Computed values

B2 PbTe by PW91 => volume 31.6 Å³ per atom; vs expt.: PbTe (Fm-3m): volume 33.61 Å³/atom (298 K, diffraction)
Ag2SeBr6 in Fm-3m by GGA-PBEsol => hole mass (harmonic mean over directions) 0.902 m_e